Calculated properties

According to r²SCAN+rVV10, the (001) surface of Al1 Li2 Mg12 O16 Sc1 [Pmmm] has a surface energy σ of 1.22 J/m².
At the r²SCAN+rVV10 level, Sc4SnSb3 [Pm-3m] shows an atomic volume of 25.2 Å^3/atom.
According to r2SCAN, the (201) surface of Li2CuTaSe4 [P-42m] has a surface energy σ of 0.34 J/m².
At the r2SCAN level, Nb4 O7 Ta6 [P4/mmm] shows an incompressibility of 252 GPa.
According to PBEsol, the (01-13) surface of Hf1 N6 Ti2 Zn3 [P3m1] (remark: may be polar) has a surface energy σ of 1.23 J/m².
According to r2SCAN, ordered Hf0.75Zr0.25O2 [P-42m] (remark: without LO-TO splitting) has a highest phonon wavenumber at q = 0 (without LO–TO splitting) of 729 cm⁻¹.
According to r2SCAN, Cu1 Mo1 Nb1 O6 [Cm] has an E_f of -2.09 eV per atom.
According to r2SCAN, Na1 O2 Ta1 [P63/mmc] (temperature: 300) has a c-axis lattice thermal conductivity at 300 K from the Boltzmann transport equation with r2SCAN of 7.14 W/mK.
At the PBEsol level, Au3 Hg1 [Pm-3m] shows a modulus of rigidity of 13 GPa and an E of 38 GPa.
At the r2SCAN level, BeAl2O4 [R-3] shows a magnetic moment per atom of 0.00 Bohr magnetons per atom.
At the r²SCANh level, Cd1 O6 Ta2 [R3] shows a calculated electronic band gap of 4.22 eV.
According to r2SCAN, Pa2Si2O9 [Pmmn] has an incompressibility of 111 GPa.
According to strained cells' stresses (r²SCAN+rVV10), Te2 W1 [P63/mmc] (temperature: 600, bands: hse06, carriers: holes, doping: 19) has a longitudinal elastic constant supplied to AMSET of 84 GPa.
According to AMSET without the carriers' screening of phonons (r²SCAN's bands fitted to HSE06's, with spin-orbit coupling), ZnSnO2 [C2/m] has a relative contribution of polar optical phonons to hole scattering in the pure crystal at 900 K of 81 %, a ratio of the maximum p-type power factor along the best axis to the worst-axis power factor at the same carrier concentration (AMSET, 900 K) of 2.5, a maximum p-type power factor along the best axis at 900 K from AMSET of 5.7 μW/(cm K²), a p-type conductivity at p = 10¹⁹ cm⁻³ and 900 K (AMSET) of 1 S/cm and a hole mobility at p = 10¹⁹ cm⁻³ and 900 K (AMSET) of 0.0 cm²/(V s).
According to r²SCAN+D4, Al1 S1 Si1 [R-3m] (temperature: 300) has a c-axis lattice thermal conductivity at 300 K from the Boltzmann transport equation with r2SCAN of 3.42 W/mK.
At the Meep, on r²SCAN level, Pd7Ga2O10 [P2/m] (gap: HSE06, wavelength: 193, period: 100, width: 30, height: 150) shows a WGP extinction ratio at λ = 193 nm of 33.2 dB and a TM transmittance of the wire grid at 193 nm of 27 %.
Experiment gives O1 Sn1 (P4/nmm) a volume of 17.48 Å³/atom (diffraction). At the r²SCAN+rVV10 level, O1 Sn1 [P31c] shows an atomic volume of 17.7 Å^3/atom.
Measurements on Fe2SiO4 (Pnma) find an electronic permittivity of 3.55 (along c, 295 K, oscillator fit to polarized infrared reflectance). At the HSE06, on the structure from r²SCAN+U level, ahrensite (Fe2SiO4) shows an electronic dielectric constant of 3.86.
At the r2SCAN level, Ca2 Sr1 [Immm] shows a magnetic moment per atom of 0.00 Bohr magnetons per atom.
According to linear response in r²SCAN, S2 Sc3 Se1 [P-3m1] (spin-orbit: if heavy) has an electron-phonon coupling constant λ of 0.83.
At the r²SCAN+U level, Cu2 Ge1 O8 Ti2 [C2/m] shows a theoretical density of 5.01 g/cc and an energy above the lowest-energy combination of other phases of 78 meV per atom.
At the r2SCAN level, As3 Cu4 Sr1 [P4/mmm] shows an E_f of -0.37 eV per atom.
At the r2SCAN level, Al3 Nb1 O20 Ta2 Ti4 [Cm] shows a calculated smallest valence-to-conduction band separation at the same k-point of 2.44 eV.
As measured, LiGaTe2 (chalcopyrite, I-42d) has a band gap of 2.31 eV. According to r²SCAN+rVV10, LiGaTe2 [Pna21] has a calculated smallest valence-to-conduction band separation at the same k-point of 2.18 eV.
According to HSE06, Mg1 Pb4 Se5 [I4] has a calculated smallest valence-to-conduction band separation at the same k-point of 1.47 eV.
According to r²SCAN, from the optical spectrum, Ga1 Ge2 Li3 [Cmcm] has a plasma frequency ωp of the free electrons of 5.88 eV.
At the HSE06 level, In1 Li1 N4 Zn4 [C2] shows an atomic volume of 12.1 Å^3/atom.
At the Boltzmann equation in PET-MAD, on a structure that the potential relaxed and DFT didn't level, Li1 Na2 P7 [P-1] (temperature: 300) shows a coherence fraction κC/κL at 300 K (MLIP, BTE) of 24.00 %, a 4-phonon scattering normalised by total scattering for heat-transporting modes at 300 K (phonon Boltzmann equation, MLFF) of 14.0 %, a phonon mean-free-path at a normalised accumulated thermal conductivity of 0.5 at 300 K (Peierls–Boltzmann equation, ML interatomic potential) of 12.9 nm, a MLIP lattice thermal conductivity in the a direction at 300 K from the phonon BTE of 0.85 W/mK, a MLIP-based phonon thermal conductivity in the b direction at 300 K from Boltzmann transport theory of 0.68 W/mK and a lattice thermal conductivity along the c axis at 300 K (BTE, MLIP) of 0.51 W/mK.
At the r²SCAN+rVV10 level, the (02-21) surface of Hg1 In1 [R-3m] shows a surface energy σ of 0.59 J/m².
At the Boltzmann equation in PET-MAD, on a structure that the potential relaxed and DFT didn't level, CsNaSnTe3 [Pbca] (temperature: 300) shows a coherence fraction κC/κL at 300 K (MLIP, BTE) of 47.19 %, a 4-phonon scattering normalised by total scattering for heat-transporting modes at 300 K (phonon Boltzmann equation, MLFF) of 17.5 %, a phonon mean-free-path at a normalised accumulated thermal conductivity of 0.5 at 300 K (Peierls–Boltzmann equation, ML interatomic potential) of 10.0 nm, a MLIP lattice thermal conductivity in the a direction at 300 K from the phonon BTE of 0.19 W/mK, a MLIP-based phonon thermal conductivity in the b direction at 300 K from Boltzmann transport theory of 0.26 W/mK and a lattice thermal conductivity along the c axis at 300 K (BTE, MLIP) of 0.19 W/mK.
At the r²SCAN+rVV10 level, Al1 S3 Si1 [R-3] (temperature: 300) shows a max. principal κL (300 K, BTE, r2SCAN) of 18.68 W/mK, a Tr(κL)/3 of the isotopically pure material at 300 K (BTE, r2SCAN functional) of 13.46 W/mK, a r2SCAN BTE 4ph share of heat-carrying phonon scattering at T = 300 K of 4.2 %, a phonon mean free path at 50% cumulative lattice thermal conductivity at 300 K (BTE, r2SCAN) of 58.5 nm, a BTE-calculated LTC along the a axis at 300 K using r2SCAN of 18.68 W/mK and a phonon thermal conductivity along b at 300 K from r²SCAN Boltzmann transport calculations of 18.68 W/mK.
According to r2SCAN, KYHf3CN4 [R3m] has a modulus of rigidity of 98 GPa and an E of 243 GPa.